First-principles data

We ran PBEsol on Mn3Pb (space group Pm-3m) (remark: not the ground state; without LO-TO splitting) and found that its highest zone-center phonon is 247 cm⁻¹. We ran r2SCAN on CaZnPH (space group R-3m) and found that its hole mass (harmonic mean over directions) is 0.322 m_e. When C2Hf2NZr (space group I4mm) is calculated with r2SCAN, the phonon-limited resistivity at 300 K is 14.1 μΩ cm. We ran r2SCAN on CdO4S (space group Cmcm) (using the CaSO4 cell parameters) and found that its computed band gap is 3.74 eV. When K2NiBr5 (space group I4mm) is calculated with HSE06, the magnetic moment is 0.12 μB per atom. When AlPt2Ta (space group P4/mmm) is calculated with PBEsol, the bulk modulus is 234 GPa. We ran LDA on AsCd4P2Rb (space group P4/mmm) and found that its formation energy is -0.15 eV per atom. When Al2GeTe (space group I-42d) (shear strain of +2.25% between the [100] and [001] directions) is calculated with optPBE-vdW, the computed smallest direct gap is 1.181 eV. We ran LDA on F2HNa3 (space group P-3m1) and found that its formation energy is -2.01 eV per atom. When CdCl2Tl2 (space group I4/mmm) is calculated with HSE06, the computed band gap is 2.34 eV. We ran r2SCAN on Ga5Rh4Ru (space group P4/mmm) (remark: doubtful) and found that its lowest optical phonon at the zone centre (negative if imaginary) is 55.36 cm⁻¹. When CdScZr4 (space group Cmmm) is calculated with PET-MAD-S 1.6 (machine-learned potential), the formation energy is -0.06 eV per atom. We ran PET-OMat-S (machine-learned potential) on Ag2SnSe2Te (space group Cmc21) and found that its formation energy is -0.21 eV per atom. When OsRuSb4 (space group P2/m) is calculated with PBEsol (remark: doubtful: the gap is so narrow that the bands may be crossed or inverted), the computed band gap is 0.10 eV. When CoO (space group P4_2/mmc) is calculated with PBEsol+SOC, the density of states within about 0.2 eV of the Fermi level is 1.107 states/eV per atom, the largest spin moment on one atom is 0.412 μB and the largest orbital moment on one atom, in size is 0.053 μB. Experimentally, CoO (NaCl type, Fm-3m) has an ordered moment of 3.8 μB (for Co, extrapolated to 0 K). When 9R perovskite BaO3Si (biaxial ε_∥ = -1.2%, (11-20) plane) is calculated with PBEsol, the static dielectric constant is 16.9. As measured, unstrained BaO3Si (P212121) has a static permittivity of 11.1 (polycrystal, 92.4% dense, Hakki-Coleman resonator). When AgGaMn2Se4 (space group I-42m) (using the AgCd2GaSe4 cell parameters) is calculated with HSE06, the largest spin moment on one atom is 4.622 μB. We ran GLLB-SC on SnSr2 (space group Fm-3m) (at 4 GPa) and found that its computed band gap is 1.07 eV. When AgBaBiSr (space group F-43m) is calculated with PBEsol, the longitudinal speed of sound in a polycrystal is 2.954 km/s, the transverse speed of sound in a polycrystal is 1.690 km/s and the elastic Debye temperature is 173.9 K. We ran r2SCAN+D4 on ordered Mg0.6Zn0.4O (space group C2/m) (remark: doubtful) and found that its hole mass (harmonic mean over directions) is 1.007 m_e. We ran HSE06+D3 on Li2TiCl6 (space group R-3) and found that its computed band gap is 3.59 eV. When MgLu3O (space group Pm-3m) (+1% biaxial strain in the (111) plane) is calculated with r2SCAN, the lowest optical phonon at the zone centre (negative if imaginary) is 100.0 cm⁻¹. We ran LDA on AlPd (space group R-3m) and found that its volume is 13.8 Å³ per atom. When AlCuSe2 (space group P4_2/m) is calculated with r2SCAN, the lattice constant a is 5.857 Å, the lattice constant c is 6.155 Å, the density is 3.909 g/cm³, the mean distance to the nearest neighbour is 2.306 Å and the mean distance from Se to its 3 nearest neighbours is 2.371 Å. As measured, AlCuSe2 (chalcopyrite, I-42d) has a density of 4.7 g/cm³.